Calculated properties

double perovskite Cs2NaYBr6
functional: PET-OMAD-S (machine-learned potential)
cell volume per atom: 35.4 Å3/atom
measured: volume = 36.12 Å³/atom (diffraction)

α-nickel(II) sulfide, at 5 GPa
functional: LDA
cell volume per atom: 12.2 Å3/atom
measured: NiS (P63/mmc) at ambient pressure: volume = 13.60 Å³/atom (diffraction)

rock-salt hafnium nitride, +2% biaxial strain in the (001) plane
functional: SevenNet-0 (machine-learned potential)
cell volume per atom: 12.0 Å3/atom
measured: unstrained HfN (Fm-3m): volume = 11.53 Å³/atom (diffraction)

SrCAs2 (space group R-3m)
functional: PET-OMat-S (machine-learned potential)
cell volume per atom: 35.0 Å3/atom

Ca2AsI (space group R-3m)
functional: PET-OMAD-S (machine-learned potential)
cell volume per atom: 29.8 Å3/atom
measured: volume = 31.10 Å³/atom (diffraction)

chalcopyrite-type LiPN2
functional: PET-MAD-S 1.6 (machine-learned potential)
cell volume per atom: 9.3 Å3/atom
measured: volume = 9.31 Å³/atom (diffraction)

NiAs-type IrSn, +1.6% biaxial strain in the (0001) plane
functional: PBEsol
cell volume per atom: 19.5 Å3/atom
measured: unstrained IrSn (P63/mmc): volume = 19.05 Å³/atom (diffraction)

titanium nitride (TiN), +2% uniaxial strain along [111]
functional: SevenNet-l3i5 (machine-learned potential)
cell volume per atom: 9.7 Å3/atom
measured: unstrained TiN (Fm-3m): volume = 9.51 Å³/atom (diffraction)